Calculated properties

When tetragonal zircon BiVO4 [I41/amd] is calculated with r2SCAN, the ρ is 6.26 g/cm3, the signed distance to the hull of all other phases (positive above) is -61 meV per atom and the energy of cohesion is 5.17 eV/atom. Measurements on it find a density of 6.25 g/cm³ (dreyerite, X-ray). We ran r2SCAN+rVV10 on Pb1 Te3 Tl4 [No. 140] and found that its calculated smallest direct gap is 0.36 eV. In the lab, it shows a band gap of 0.19 eV (tetragonal, single crystal, ellipsometry / UV-vis diffuse reflectance).